Calculated properties

When chalcopyrite CuGaTe2 (I-42d) (-1.6% biaxial strain in the (001) plane) is calculated with PET-OMAD-S (machine-learned potential), the strain energy is 2.758 meV/atom and the avg. in-plane stress (+ = tension) is -1.054 GPa.
When FeNiPt (P3m1) is calculated with PBE, the V/N is 13.1 Å³ per atom.
When N2SiZn (R3m) is calculated with vdW-DF-C09 (remark: without LO-TO splitting), the highest Γ-point phonon frequency is 992 cm-1.
We ran PET-MAD-S 1.6 (machine-learned potential) on AlAs2Tl (P4/mmm) (at 4.5 GPa) (remark: without LO-TO splitting) and found that its highest Γ-point phonon frequency is 246 cm-1.
We ran PBE+U on SrSmCoO4 (Cmcm) and found that its V/N is 12.4 Å³ per atom.
We ran PBE+D3(BJ) on ordered W0.5Mo0.5S2 (Pm) (+2.4% biaxial strain in the (001) plane) and found that its distance from W to its farthest first-shell neighbor is 2.814 Å and its perpendicular strain ε⊥ along the (001) normal is -2.522 %.
When ordered ZrS0.5Se0.5Te (P3m1) (+1% uniaxial strain along [1-100]) is calculated with PBE+D3(BJ) (remark: doubtful), the density of electronic states g(E) within roughly 0.2 eV on either side of the Fermi level is 0.203 states/eV per atom.
When TbNiB4 (I4/mmm) is calculated with PBE, the V/N is 10.1 Å³ per atom.
When γ-BrCu (started as zinc blende) is calculated with PBE0, the calculated direct band gap is 2.370 eV. In experiments on it, the band gap is 2.99 eV (zincblende).
When Se2Te2VW (P3m1) is calculated with PBE (remark: doubtful: it includes the strain energy of another functional's geometry), the formation enthalpy is -0.36 eV/atom.
When shandite (Ni3Pb2S2) is calculated with PBEsol, the V/N is 17.2 Å³ per atom. In the lab, it shows a volume of 17.51 Å³/atom (diffraction).
When ordered Mg0.75Zn0.25O (Cmmm) (+2.4% biaxial strain in the (001) plane) is calculated with PBEsol, the V/N is 9.8 Å³ per atom.
We ran PBEsol on Ce3Tl (Pm-3m) (+3% biaxial strain in the (001) plane, other dimensions held) and found that its density of electronic states g(E) within roughly 0.2 eV on either side of the Fermi level is 3.402 states/eV per atom, its mean Fermi speed is 1.155 10⁵ m/s, its spin polarization P close to the Fermi level is 45.60 %, its max. atomic spin moment ms is 0.805 μ_B, its strain energy is 13.10 meV/atom and its avg. in-plane stress (+ = tension) is 3.038 GPa.
When NbO4Y (Cmmm) is calculated with PBEsol, the bulk elastic modulus is 182 GPa.
We ran PBEsol on AlCu4Ti3 (Im-3m) and found that its density ρ is 6.413 g/cc, its mean distance to the closest neighbouring atom is 2.614 Å, its cell parameter a is 6.037 Å and its avg. NN distance at the Cu site (8 neighbors) is 2.614 Å.
When ordered TiSTe0.5Se0.5 (P3m1) is calculated with optB88-vdW, the V/N is 22.3 Å³ per atom.
We ran PBE+U on Ca4EuGe5Zn5 (P3m1) and found that its max. atomic spin moment ms is 6.740 μ_B.
When P2Pt (C2/c) is calculated with PET-OMat-S (machine-learned potential), the formation enthalpy is -0.59 eV/atom.
When AlGa2N3 (Cmc21) (+1.2% uniaxial strain along [010]) is calculated with PET-OMat-S+D3(BJ) (machine-learned potential), the V/N is 11.2 Å³ per atom.
When O4SnTi (Pnc2) is calculated with GW (G0W0@PBE), the calculated band-gap energy is 4.20 eV.
We ran PBE on Ba2O6SnTi (Amm2) and found that its cell parameter a is 8.139 Å, its b-axis lattice constant is 5.885 Å, its c lattice constant is 5.922 Å, its density ρ is 6.290 g/cc, its mean distance to the closest neighbouring atom is 2.145 Å and its minimum Sn–neighbor distance d_min is 2.082 Å.
We ran PBEsol on O6PbRu2Sr (Pmma) (Pmma order with 33% unlike pairs) (remark: doubtful: it includes the strain energy of another functional's geometry) and found that its energy per atom referenced to the Imm2 atomic arrangement is 1.956 meV/atom.
We ran PBE on a sheet of Hf2Se3S (remark: doubtful: it includes the strain energy of another functional's geometry) and found that its formation enthalpy is -1.40 eV/atom.
When TiW3 (Cmmm) is calculated with PBEsol, the density of electronic states g(E) within roughly 0.2 eV on either side of the Fermi level is 0.763 states/eV per atom and the mean Fermi speed is 4.750 10⁵ m/s.
When ordered InSbSe1.5Te1.5 (Imm2) (-3% uniaxial strain along [001]) is calculated with PBEsol, the density of electronic states g(E) within roughly 0.2 eV on either side of the Fermi level is 0.386 states/eV per atom, the strain energy is 3.055 meV/atom and the uniaxial stress (+ tensile, − compressive) is -1.187 GPa.
When GeNb3Ru3Si2Sn (Pm) is calculated with r²SCAN, the average Ru-site bond length (first coordination sphere) is 2.541 Å.
We ran rSCAN on C7Hf3Nb2Ti2 (Imm2) and found that its V/N is 11.4 Å³ per atom.
When CaTiB4C4 (P4/m) is calculated with PET-OMat-S (machine-learned potential), the lowest optical-branch frequency at the BZ center (negative for an imaginary mode) is 122.4 cm-1.
We ran r²SCAN on TiNbCSi (R3m) and found that its V/N is 13.6 Å³ per atom.
We ran PBE0@PBE on a sheet of Ga3TeSeS (+0.75% biaxial strain in its plane) and found that its ionization energy is 6.43 eV.
When NaLaZr2O6 (Cmmm) is calculated with MACE-MPA-0 (machine-learned potential), the lowest optical-branch frequency at the BZ center (negative for an imaginary mode) is -122.7 cm-1.
When Br3Fe (R-3) (+2.4% biaxial strain in the (0001) plane, other dimensions held) is calculated with rVV10, the lowest optical-branch frequency at the BZ center (negative for an imaginary mode) is -57.05 cm-1.